Simulation summary

Formula & Symmetry & System & Theory & Result & experimental value \\
\hline
CdHgSe$_{3}$Zn & Cc, No. 9 & uniaxially strained by +2% along [010] & TASK & calculated lowest direct band-gap energy E$_{dir}$ 1.258 eV & - \\
Al$_{2}$PSb & R3m, No. 160 & pressurized to 4 GPa & GLLB-SC & calculated lowest direct band-gap energy E$_{dir}$ 1.352 eV & - \\
GaLiO$_{2}$ & I4$_{1}$/amd, No. 141 & - & GW (G0W0 from r2SCAN) & calculated lowest direct band-gap energy E$_{dir}$ 6.142 eV & GaLiO2 (orthorhombic, Pna21): band gap = 5.6 eV \\
In2SbGaAlAs5 & Cm & +3% uniaxial strain along [001] & B1WC & calculated lowest direct band-gap energy E$_{dir}$ 1.201 eV & - \\
Ga3InAsSb2P & Pm & - & DFT-r2SCAN & calculated lowest direct band-gap energy E$_{dir}$ 0.324 eV & - \\
CsKS & P4$_{2}$/mmc, No. 131 & - & DFT-PBEsol & calculated lowest direct band-gap energy E$_{dir}$ 1.973 eV & - \\
Mg$_{4}$Se$_{3}$Te & Pm$\bar{3}$m, No. 221 & (111) in-plane biaxial strain of -1% & HISS & calculated lowest direct band-gap energy E$_{dir}$ 2.402 eV; E$_{strain}$ 1.893 meV atom⁻¹; avg. in-plane stress (+ = tension) -1.408 GPa & - \\
CdPb$_{4}$S$_{3}$Se$_{2}$ & R3m, No. 160 & - & AM05 & calculated lowest direct band-gap energy E$_{dir}$ 0.433 eV & - \\
CaSe$_{3}$Sn$_{2}$ & Immm, No. 71 & sheared by +0.75% between the [001] and [010] axes & DFT (LDA) & calculated lowest direct band-gap energy E$_{dir}$ 0.560 eV & - \\
SrF2 & P-62m & on the lattice of BaF2 & DFT-HSE06 & calculated lowest direct band-gap energy E$_{dir}$ 7.933 eV & - \\
ScInS2 & P63/mmc & - & DFT (LDA) & calculated lowest direct band-gap energy E$_{dir}$ 1.139 eV & - \\
FNTh & R$\bar{3}$m, No. 166 & - & DFT-PBEsol & calculated lowest direct band-gap energy E$_{dir}$ 2.194 eV & band gap = 3.0 eV (approximate experimental value) \\
AlIn$_{5}$Sb$_{6}$ & P3m1, No. 156 & - & DFT-HSE06 & calculated lowest direct band-gap energy E$_{dir}$ 0.561 eV & - \\
defect stannite Ga$_{2}$Se$_{4}$Zn & - & in the unit cell of ZnAl$_{2}$Se$_{4}$ & DFT-HSE06 & calculated lowest direct band-gap energy E$_{dir}$ 2.129 eV & unstrained Ga2Se4Zn (defective stannite, I-42m): band gap = 2.44 eV (single crystal, 0 K, temperature-dependent optical absorption) \\
Al$_{2}$GaN$_{3}$ & P6$_{3}$mc, No. 186 & pressurized to 12 GPa & M06-SX & calculated lowest direct band-gap energy E$_{dir}$ 5.468 eV & Al2GaN3 (alloy, P63mc): band gap = 4.87 eV (film, optical transmittance and reflectance) \\
CsS & P$\bar{6}$m2, No. 187 & - & DD-RSH-CAM & calculated lowest direct band-gap energy E$_{dir}$ 4.222 eV & - \\
CaO$_{2}$Sr & I4$_{1}$/amd, No. 141 & - & evGW@r2SCAN & calculated lowest direct band-gap energy E$_{dir}$ 6.418 eV & - \\
Ag$_{2}$CdGeSe$_{2}$Te$_{2}$ & C2, No. 5 & (100) in-plane biaxial strain of -1.5% & evGW0@r2SCAN & calculated lowest direct band-gap energy E$_{dir}$ 0.615 eV & - \\
Cu$_{2}$HfMgTe$_{4}$ & I$\bar{4}$2m, No. 121 & (001) in-plane biaxial strain of -2% & DFT-HSE06 & calculated lowest direct band-gap energy E$_{dir}$ 1.677 eV & - \\
KRhS$_{2}$ & R$\bar{3}$m, No. 166 & - & DFT-HSE06 & calculated lowest direct band-gap energy E$_{dir}$ 2.334 eV & - \\
BiBr$_{6}$KNa$_{2}$ & R3, No. 146 & (0001) in-plane biaxial strain of -0.8% & HISS & calculated lowest direct band-gap energy E$_{dir}$ 4.961 eV; E$_{strain}$ 0.325 meV atom⁻¹; avg. in-plane stress (+ = tension) -0.192 GPa & - \\
CuC2N3 & Cmcm & - & B3LYP & calculated lowest direct band-gap energy E$_{dir}$ 4.448 eV & - \\
AsLi$_{3}$SSe$_{3}$ & Cm, No. 8 & in the unit cell of Li$_{3}$SbSe$_{3}$S & rev-vdW-DF2 & calculated lowest direct band-gap energy E$_{dir}$ 1.110 eV & - \\
SiO2 & I-4 & - & MN12-SX & calculated lowest direct band-gap energy E$_{dir}$ 7.176 eV & SiO2 (P42/mnm): optical gap = 8.75 eV (single crystal, 290 K, optical absorption threshold) \\
As$_{3}$Ga$_{5}$In$_{2}$P$_{4}$ & Cm, No. 8 & - & HSEsol & calculated lowest direct band-gap energy E$_{dir}$ 1.583 eV; directionally averaged hole effective mass (harmonic mean) 0.205 m_e & - \\
BrIS$_{2}$Sc$_{2}$ & Pmm2, No. 25 & - & HSE06+D3(BJ) & calculated lowest direct band-gap energy E$_{dir}$ 2.628 eV; directionally averaged hole effective mass (harmonic mean) 0.441 m_e; modulus of rigidity (Hill average) 23.41 GPa; VRH Young's modulus 55.99 GPa; polycrystalline Poisson's ratio ν (Hill average) 0.196 & - \\
BiBr$_{6}$K$_{2}$Li & R$\bar{3}$, No. 148 & in the unit cell of LiK$_{2}$BiCl$_{6}$ & DFT-r2SCAN & calculated lowest direct band-gap energy E$_{dir}$ 3.873 eV & - \\
AlAs$_{3}$BGa & P3m1, No. 156 & pressurized to 5 GPa & WC & calculated lowest direct band-gap energy E$_{dir}$ 0.338 eV & - \\
rock-salt GaN & Fm$\bar{3}$m, No. 225 & uniaxially strained by +2% along [001], zero transverse strain & sX-LDA & calculated lowest direct band-gap energy E$_{dir}$ 3.221 eV & unstrained GaN (P63mc): band gap = 3.39 eV (bulk) \\
In2AlGaSe6 & P1 & - & DFT-HSE06 & calculated lowest direct band-gap energy E$_{dir}$ 1.915 eV & - \\
AgAuBa$_{2}$O$_{4}$ & C2/m, No. 12 & sheared by +1.12% between the [100] and [001] axes & PBE0+SOC & calculated lowest direct band-gap energy E$_{dir}$ 3.012 eV; E$_{strain}$ 0.230 meV atom⁻¹; τ 0.369 GPa & - \\
Ca6Ge2O & Fm-3m & - & r2SCANh & calculated lowest direct band-gap energy E$_{dir}$ 1.010 eV & - \\